Within r²SCAN, Zr2InAl (P4/mmm) is found to have a volume of 21 Å³ per atom.
Within HSE06, the (11-20) face of nickel cobalt germanide NiCo<sub>2</sub>Ge<sub>2</sub> (P-6m2, #187) (7.7-Å-thick slab) (remark: not the ground state) is found to have a calculated bandgap of 0.0 eV.
Within r2SCAN+rVV10, the tin silicide Sn<sub>2</sub>Si<sub>5</sub> (C2/m, #12) (remark: doubtful: the gap is so narrow that the bands may be inverted) is found to have an average electron effective mass of 0.30 m₀.
The (11-20) face of rubidium beryllium phosphide Rb<sub>4</sub>BeP<sub>2</sub> (R-3m, #166) (11.5-Å-thick slab) was studied in HSE06, where its ionization potential (IP) equals 2.6 eV.
Within HSE06, ZrS (zirconium monosulfide) (P4/nmm, #129) (remark: doubtful: it includes the strain energy of another functional's geometry) is found to have a heat of formation of -1.6 eV atom⁻¹.
The (110) face of Mg<sub>4</sub>Pd<sub>5</sub>Au intermetallic (P4/mmm, #123) (6.8-Å-thick slab) was studied in PET-MAD-S 1.6 (machine-learned potential), where its surface energy per unit area equals 1.2 J/m2.
A cadmium dopant on a silver site (CdAg) in NiAgCu<sub>2</sub>In<sub>2</sub> intermetallic (P3m1, #156) (1 in every 6 substituted) was studied in HSEsol, where its density of states N(E) averaged over approximately E<sub>F</sub> ± 0.4 eV equals 0.251 states/eV per atom.
Within optB88-vdW, TiSe<sub>2</sub> (titanium diselenide) (R-3m, #166) is found to have a volume of 24 Å³ per atom. Experimentally, TiSe2 (P-3m1) has a volume of 21.80 Å³/atom (diffraction).
A lead dopant on an antimony site (PbSb) in lanthanum rhodium antimonide La<sub>6</sub>RhSb<sub>2</sub> (P31m, #157) (1 in every 6 substituted) was studied in GGA-PBEsol, where its density of states N(E) averaged over approximately E<sub>F</sub> ± 0.4 eV equals 1.196 states/eV per atom.
Within LDA, neutral hydrogen at an interstitial site (H<sub>i</sub>) in SrMg<sub>2</sub>Rh<sub>2</sub> intermetallic (I4/mmm, #139) (25-atom host supercell) is found to have a density of states N(E) averaged over approximately E<sub>F</sub> ± 0.4 eV of 0.435 states/eV per atom.
Within HSE06, K<sub>2</sub>AuIBr<sub>4</sub> (C2/m, #12) is found to have an average electron effective mass of 0.20 m₀.
A manganese dopant on a germanium site (MnGe) in tetragonal molybdenum digermanide (10% Mn-doped) was studied in GGA-PBEsol, where its density of states N(E) averaged over approximately E<sub>F</sub> ± 0.4 eV equals 0.364 states/eV per atom, its spin polarization P close to the Fermi level equals 24.55 %, its cell spin magnetic moment equals 3.295 μB and its maximum local spin moment equals 3.281 μB.
Within HSE06, the (010) face of Sr<sub>2</sub>CeO<sub>4</sub> (distrontium cerate) (Pbam, #55) (10.3-Å-thick slab) is found to have a surface energy per unit area of 0.9 J/m2.
the sodium thallium aluminum fluoride NaTl<sub>2</sub>AlF<sub>6</sub> (Fm-3m, #225) was studied in HSEsol+SOC, where its average electron effective mass equals 0.50 m₀.
Within GGA-PBEsol, a (100)-oriented slab of NbNi<sub>8</sub> intermetallic (around 11 Å thick, {110} surface in the parent cubic setting, substitutional Cu on the outermost Ni sites) is found to have a work function Φ of 4.8 eV.
Within r²SCAN, Al<sub>7</sub>P<sub>4</sub>Sb<sub>2</sub>As (P1, #1) is found to have a polycrystalline longitudinal elastic wave velocity v<sub>l</sub> of 6.473 km s⁻¹, a transverse elastic wave velocity in the polycrystal of 3.704 km s⁻¹ and an elastic Debye temperature θ<sub>D</sub> of 430.4 K.
Within SCAN+rVV10, the hafnium zirconium sulfide HfZr<sub>2</sub>S<sub>6</sub> (P-31m, #162) is found to have a heat of formation of -1.8 eV atom⁻¹.
Within r²SCAN, the (010) surface of V2Ti2O7 (P-1) (10.0 Å film) is found to have an electron affinity (EA) of 5.3 eV.
The (110) face of Ti<sub>2</sub>CrCo intermetallic (Fm-3m, #225) (8.4-Å-thick slab) was studied in vdW-DF-C09, where its calculated bandgap equals 0.0 eV.
Within PET-MAD-S 1.6 (machine-learned potential), a Ba<sub>3</sub>IrC<sub>3</sub>N<sub>3</sub>(0001) slab (P6<sub>3</sub>/m, #176) (5.7-Å-thick slab) is found to have a surface energy per unit area of 0.5 J/m2.
Within LDA, a neutral In vacancy in SrInBi2 (P4/mmm) (32-atom cell, from the pure elements) (remark: doubtful: it includes the strain energy of another functional's geometry) is found to have a ΔE<sub>f</sub> of 0.5 eV.
Ag<sub>2</sub>GeS<sub>2</sub>Te (Imm2, #44) was studied in GGA-PBEsol, where its minimum optical phonon frequency ω<sub>min</sub> at the Γ point (imaginary modes negative) equals 32.62 cm^-1.
CaAu<sub>6</sub>Zn<sub>6</sub> intermetallic (C2/m, #12) was studied in HSE12s, where its density of states N(E) averaged over approximately E<sub>F</sub> ± 0.4 eV equals 0.249 states/eV per atom.
Within BEEF-vdW, Na<sub>6</sub>CrFeSi<sub>2</sub>C<sub>2</sub>O<sub>14</sub> (Pm, #6) (remark: not the ground state) is found to have a net magnetization of 0.3 μB/atom.